HgBrI (Cmc21) by r2SCAN+D3(BJ) -> threshold energy for strong absorption (10 per micrometer) 3.055 eV, spectral reflectance at 589 nm 17.04 %, 589 nm refractive index 2.406, 589 nm extinction coefficient 0.000, 193 nm refractive index 1.762, 193 nm extinction coefficient 1.394
Na2Li2MgZnTe4 (Cm), uniaxial strain ε = +1.2% along [010] by PBE0 -> calculated bandgap 2.62 eV
Mg4Pt2GaSn (P-6m2), under uniaxial strain of +1% in the [1-100] direction, other dimensions fixed by r2SCAN meta-GGA -> electronic DOS in a window of about ±0.2 eV centered on the Fermi energy 0.170 states/eV per atom, E_strain 1.085 meV per atom, uniaxial stress (tension positive) 1.795 GPa
CsCl-type SrO by HSE06 hybrid DFT -> volume per atom 15.0 A^3/atom; vs experimental value: SrO (Fm-3m): volume 17.19 Å³/atom (298 K, diffraction)
C14H16N2O6 (P-1) by HSE06+D3(BJ) -> volume per atom 8.9 A^3/atom; vs experimental value: volume 9.51 Å³/atom (298 K, diffraction)
B-Ta2O5 (C2/c) by HSE06 hybrid DFT -> volume per atom 12.0 A^3/atom; vs experimental value: Ta2O5 (Pmmm): volume 12.73 Å³/atom (diffraction)
PbSn2HgSe4 (Imma), Imma-ordered, unlike-pair fraction 62% by DFT-LDA (remark: doubtful: it includes the strain energy of another functional's geometry) -> energy relative to the P2/m ordering 0.746 meV per atom
TaRh6Al5 (Cmmm) by r2SCAN meta-GGA -> volume per atom 13.8 A^3/atom
Ag2SnTiTe4 (Fmm2) by DFT (PBEsol) -> volume per atom 32.3 A^3/atom
CrAs2 (C2/m) by OFR2 -> E_form -0.11 eV/atom
Hg3Be2S5 (R3m), uniaxial strain ε = -3% along [0001] by PET-OMat-S (machine-learned potential) -> volume per atom 21.4 A^3/atom
BaZrO3 (I4/mcm) by HSE06 hybrid DFT -> calculated bandgap 4.73 eV; vs experimental value: BaZrO3 (cubic perovskite, Pm-3m): band gap 5.3 eV
HfTa2N (P4/nmm) by PET-OMAD-S (machine-learned potential) -> elastic tensor component C44 78.51 GPa, VRH Poisson's ratio 0.340, isotropic aggregate V_P 4.374 km s⁻¹, polycrystalline transverse sound velocity 2.152 km s⁻¹, Debye characteristic temperature from elastic data 293.3 K
BaAl2ZrO6 (P21/c) by r2SCAN meta-GGA -> shortest Zr–neighbor distance in the first coordination shell 2.007 Å, longest Zr–X distance (X = first-shell neighbor) 2.304 Å
C38H22 (P21/c), 0.5 GPa by HSE06+D3(BJ) -> calculated bandgap 1.86 eV
Ga2SeS (R3m), -1% biaxial strain in the (0001) plane by rev-vdW-DF2 -> volume per atom 23.0 A^3/atom
Sc4CoCu3 (P4/mmm) by HSE06 hybrid DFT (remark: doubtful: it includes the strain energy of another functional's geometry) -> E_form -0.32 eV/atom
La2FeScSe6 (Fm-3m), with the lattice vectors of La2FeAlSe6 by DFT (PBEsol) -> mean nearest-neighbor separation 2.540 Å, mean distance between the scandium site and the 6 closest atoms 2.512 Å
Sc2Cu6Ge (C2/m) by r2SCAN meta-GGA -> volume per atom 14.3 A^3/atom
ScTi2N3 (P-3m1) by HSE06 hybrid DFT -> E_form -1.93 eV/atom
Sc9Al3SO2 (P-3m1) by DFT (PBEsol) -> calculated bandgap 0.00 eV
Ti2Sn (P63/mmc), uniaxial strain ε = -3% along [11-20] by PET-MAD-S 1.6 (machine-learned potential) -> volume per atom 18.0 A^3/atom; vs experimental value: unstrained Ti2Sn (P63/mmc): volume 17.81 Å³/atom (diffraction)
Fe5GaCd2 (P4/mmm), with the lattice vectors of Fe5GaAl2 by DFT (PBEsol) -> mean nearest-neighbor separation 2.396 Å, mean distance between the cadmium site and the 8 closest atoms 2.475 Å
trigonal Ge2Bi2Te5 by r2SCAN+rVV10 -> unit cell dimension a 4.305 Å, c-axis lattice parameter 17.49 Å, mass per unit volume 7.107 g cm⁻³, mean nearest-neighbor separation 3.013 Å, shortest Bi–neighbor distance in the first coordination shell 3.046 Å, longest Bi–X distance (X = first-shell neighbor) 3.264 Å; vs experimental value: a = 4.3, c = 17.366 Å (trigonal, 293 K), density 7.17 g/cm³ (trigonal, 293 K, calculated from lattice parameters)